Computed values

With r2SCAN, we obtain for Zn3Sc2N4 [P4/mmm] a formation energy per atom of -0.72 eV per atom.
Calculations on TbSn3Bi5 [P3m1] with r2SCAN+rVV10 yield a formation energy per atom of -0.23 eV per atom.
With r2SCAN, we obtain for ZrTi₂Cr₃Ge₃ [Amm2] a formation energy per atom of -0.47 eV per atom.
Calculations on Al7C [R-3] with r2SCAN yield a formation energy per atom of 0.07 eV per atom.
Calculations on BaMnO₂ [Imma] with r2SCAN yield a formation energy per atom of -2.34 eV per atom.
With r2SCAN+U, we obtain for Mg₃V₇Si₅O₂₀ [C2/m] a formation energy per atom of -2.75 eV per atom.
With r2SCAN+rVV10, we obtain for ZrNbMoS5 [P1] a formation energy per atom of -1.38 eV per atom.
Calculations on Ba₂Sb₂Te₅ [P2₁] with HSEsol yield a formation energy per atom of -0.96 eV per atom.
With r2SCAN+rVV10, we obtain for AgCd₂FeTe₄ [I4̄2m] a formation energy per atom of -0.24 eV per atom.
With r2SCAN, we obtain for Ga₃AlO₆ [P2/m] a formation energy per atom of -2.39 eV per atom.
Calculations on rutile NiF2 [P42/mnm] with r2SCAN+U yield a formation energy per atom of -2.31 eV per atom. In experiments on it, the formation enthalpy is -2.25 eV/atom (298 K).
With r2SCAN, we obtain for PmScSiO₅ [C2/c] a formation energy per atom of -3.55 eV per atom.
With r2SCAN+U, we obtain for TiNb2O4 [Cm] a formation energy per atom of -2.69 eV per atom.
Calculations on CsBeVS₃ [C2/m] with r2SCAN yield a formation energy per atom of -1.29 eV per atom.
With r2SCAN, we obtain for MnAlSi₂ [Cmcm] a formation energy per atom of -0.15 eV per atom.
With r2SCAN+U+rVV10, we obtain for 3R-cuprous chromite a formation energy per atom of -1.76 eV per atom. Experiment gives CuCrO2 (R-3m) a formation enthalpy of -670.8 kJ/mol, or -1.738 eV/atom (delafossite 3R, powder, 298 K, third-law analysis of literature emf data with measured heat capacity).
Calculations on MgWAg₂ [P2/m] with r2SCAN yield a formation energy per atom of -0.06 eV per atom.
With r2SCAN+U, we obtain for Fe₃GaRh₂O₉ [R3̄c] a formation energy per atom of -1.48 eV per atom.
With r2SCAN+rVV10, we obtain for Rb₇Li₅Cd₃Mn₂Fe₂Se₁₄ [Cm] a formation energy per atom of -1.15 eV per atom.
With HSE06, we obtain for PdHf₂O₆ [Pnma] a formation energy per atom of -2.48 eV per atom.
Calculations on SrIr₂O₅ [Pbcm] with r2SCAN yield a formation energy per atom of -1.47 eV per atom.
Calculations on TiSn3Sb5 [Pmmm] with r2SCAN yield a formation energy per atom of -0.08 eV per atom.
With r2SCAN+rVV10, we obtain for ZrNO₄ [P1̄] a formation energy per atom of -1.97 eV per atom.
With r2SCAN, we obtain for ScTi₃N₅ [P3m1] a formation energy per atom of -1.76 eV per atom.
With r2SCAN+U, we obtain for MnInBO₅ [C2/c] a formation energy per atom of -2.09 eV per atom.
With r2SCAN+U, we obtain for IrV₂O₅ [Pc] a formation energy per atom of -1.91 eV per atom.
With r2SCAN, we obtain for Mn3PtH [P-4m2] a formation energy per atom of -0.37 eV per atom.
Calculations on BiNbSbSe₆ [P2₁/m] with r2SCAN+rVV10 yield a formation energy per atom of -0.44 eV per atom.
With r2SCAN, we obtain for K₂Na₃B₃ [P4mm] a formation energy per atom of -0.02 eV per atom.
With HSE06, we obtain for CdBeSe₂ [Pna2₁] a formation energy per atom of -0.82 eV per atom.
With r2SCAN+rVV10, we obtain for GeSbBr₈ [P4₂/nnm] a formation energy per atom of -0.51 eV per atom.
With r2SCAN+U, we obtain for Ni₂In₂O₅ [C2/c] a formation energy per atom of -1.51 eV per atom.